Simulation summary

Q: What does r2SCAN+U give for Ni$_2$MnO$_4$ (space group P-1)?
A: The atomic volume is 10.2 Å³/atom.

Task: estimate the r2SCAN meta-GGA result for CoIr (space group Pnma).
Answer: atomic volume 12.6 Å³/atom

Task: estimate the r2SCAN+rVV10 result for CuTiO$_2$(SeO$_3$) (space group P-1).
Answer: atomic volume 12.6 Å³/atom

Q: What does r2SCAN meta-GGA give for Ti6CrFe5N2 (space group Imma)?
A: The atomic volume is 12.3 Å³/atom.

Task: estimate the r2SCAN+rVV10 result for Cu$_2$NiWS$_6$ (space group P2/c).
Answer: atomic volume 16.7 Å³/atom

Task: estimate the r2SCAN meta-GGA result for GdWB4 (space group P6/mmm).
Answer: atomic volume 10.2 Å³/atom

Q: What does r2SCAN meta-GGA give for Ba$_2$GaO$_3$ (space group Pc)?
A: The atomic volume is 19.6 Å³/atom.

Q: What does r2SCAN meta-GGA give for BaGe$_2$NbN$_5$ (space group P2$_1$2$_1$2$_1$)?
A: The atomic volume is 15.5 Å³/atom.

Task: estimate the r2SCAN meta-GGA result for Lu$_3$InC (space group Cmcm).
Answer: atomic volume 21.9 Å³/atom

Q: What does r2SCAN+U give for Lu4FeSbO10 (space group Pm)?
A: The atomic volume is 12.5 Å³/atom.

Task: estimate the r2SCAN meta-GGA result for NiGe$_3$ (space group R-3m).
Answer: atomic volume 18.1 Å³/atom

Q: What does r2SCAN meta-GGA give for Y$_4$MnFe$_3$O$_{12}$ (space group P2$_1$/c)?
A: The atomic volume is 11.2 Å³/atom.

Q: What does r2SCAN+rVV10 give for Pd$_5$As$_3$ (space group C2/c)?
A: The atomic volume is 16.2 Å³/atom.

Q: What does r2SCAN+rVV10 give for CoGaSe$_3$ (space group P2$_1$)?
A: The atomic volume is 22.3 Å³/atom.

Q: What does r2SCAN meta-GGA give for strontium oxyorthosilicate (space group P4/ncc)?
A: The atomic volume is 14.5 Å³/atom.
In experiments on it, the volume is 14.45 Å³/atom (diffraction).

Q: What does r2SCAN meta-GGA give for Li$_4$O(O$_2$) (space group Pnma)?
A: The atomic volume is 9.0 Å³/atom.

Task: estimate the r2SCAN meta-GGA result for Hf3O5 (space group Cc).
Answer: atomic volume 12.3 Å³/atom

Task: estimate the r2SCAN meta-GGA result for Ta2Re2OsIn (space group P-3m1).
Answer: atomic volume 16.3 Å³/atom

Q: What does r2SCAN meta-GGA give for In$_2$MoN$_2$ (space group P6$_3$/mmc)?
A: The atomic volume is 15.6 Å³/atom.

Task: estimate the r2SCAN+U result for Au$_2$ZrTiO$_5$ (space group P-1).
Answer: atomic volume 13.4 Å³/atom

Q: What does r2SCAN meta-GGA give for ZrNiAg2 (space group Pmmm)?
A: The atomic volume is 17.0 Å³/atom.

Q: What does r2SCAN meta-GGA give for TiMn$_2$Rh (space group I4/mmm)?
A: The atomic volume is 14.3 Å³/atom.

Task: estimate the r2SCAN meta-GGA result for Y$_2$WN$_4$ (space group Pnma).
Answer: atomic volume 15.4 Å³/atom

Q: What does r2SCAN meta-GGA give for ScZr$_3$N$_5$ (space group Pnma)?
A: The atomic volume is 12.2 Å³/atom.

Q: What does r2SCAN+U give for CaCl2-type platinic oxide?
A: The atomic volume is 10.7 Å³/atom.

Q: What does r2SCAN meta-GGA give for Na$_2$MgMn$_2$P$_2$F$_2$ (space group P-3m1)?
A: The atomic volume is 17.1 Å³/atom.

Q: What does r2SCAN+rVV10 give for ScVWO$_7$ (space group P-1)?
A: The atomic volume is 12.6 Å³/atom.

Q: What does r2SCAN meta-GGA give for WMo$_2$N$_3$ (space group P-62m)?
A: The atomic volume is 10.1 Å³/atom.

Task: estimate the r2SCAN+rVV10 result for Ni$_2$Sb$_2$Te$_5$ (space group P1).
Answer: atomic volume 27.1 Å³/atom

Q: What does r2SCAN meta-GGA give for HfTaC$_2$ (space group R-3m)?
A: The atomic volume is 11.7 Å³/atom.

Q: What does r2SCAN meta-GGA give for LiSr$_4$CuNi$_2$N$_4$ (space group Cmmm)?
A: The atomic volume is 17.3 Å³/atom.

Q: What does r2SCAN meta-GGA give for Li$_5$Fe$_4$Co$_2$As$_6$ (space group Cmm2)?
A: The atomic volume is 15.7 Å³/atom.